Computed values

## spinel MnFe2O4 [Fd-3m], on the r2SCAN+U structure
DFT-HSE06 results
calculated band gap: 1.63 eV
experiment: MnFe2O4 (Fd-3m): band gap 1.5 eV (nanostructure, 6 nm, diffuse reflectance)

## In4P6S18 [P2_1/c]
DFT-r2SCAN results
cell length a: 7.096 angstrom
c lattice constant: 18.397 angstrom
lattice angle β: 106.82 deg

## KF [Fm-3m]
LAK results
average volume per atom: 18.4 Å3/atom
experiment: volume 19.11 Å³/atom (diffraction)

## hcp Sc [P6_3/mmc]
revPBE results
cell length a: 3.335 angstrom
c lattice constant: 5.282 angstrom
experiment: a = 3.309, c = 5.273 Å (α)

## rhombohedral Bi2Se3 [R-3m]
r2SCAN+D3 results
elastic stiffness constant C33: 34.5 GPa
elastic stiffness constant C44: 17.4 GPa
elastic stiffness constant C66: 30.5 GPa

## InBa3S4Cl [I4/mcm]
AM05 results
average volume per atom: 27.7 Å3/atom
experiment: volume 27.93 Å³/atom (296 K, diffraction)

## Heusler Rh2MnGe [Fm-3m]
rev-vdW-DF2 results
formation energy: -0.41 eV/atom

## rock-salt ThN
r2SCANh results
average volume per atom: 17.2 Å3/atom
experiment: volume 17.01 Å³/atom (diffraction)

## scheelite GdLiF4
vdW-DF3-opt2 results
formation energy: -3.87 eV/atom

## hauerite (MnS2) [Pa-3]
BLYP results
calculated smallest direct gap: 0.65 eV

## KSb [P2_1/c]
B3LYP results
calculated band gap: 1.54 eV
experiment: band gap 0.9 eV

## bixbyite Lu2O3
RPBE results
calculated smallest direct gap: 3.66 eV
experiment: band gap 5.8 eV (cubic)

## InNaO2 [R-3m], structure relaxed at the r²SCAN level
LC-ωPBE results
calculated band gap: 8.91 eV
experiment: band gap 3.85 eV (powder, diffuse reflectance)

## mixed-valence perovskite AuCsI3, structure relaxed with r2SCAN+rVV10
DD-r2SCANH results
calculated smallest direct gap: 0.82 eV
experiment: band gap 1.06 eV (powder, optical absorption edge)

## D024 ZrPd3 [P63/mmc]
DFT-HSE06 results
cell length a: 5.631 angstrom
c lattice constant: 9.268 angstrom
experiment: a = 5.612, c = 9.235 Å (DO24)

## rutile FeF2 [P42/mnm]
r2SCANh results
formation energy: -2.60 eV/atom
experiment: formation enthalpy -711.3 kJ/mol, or -2.457 eV/atom (298 K)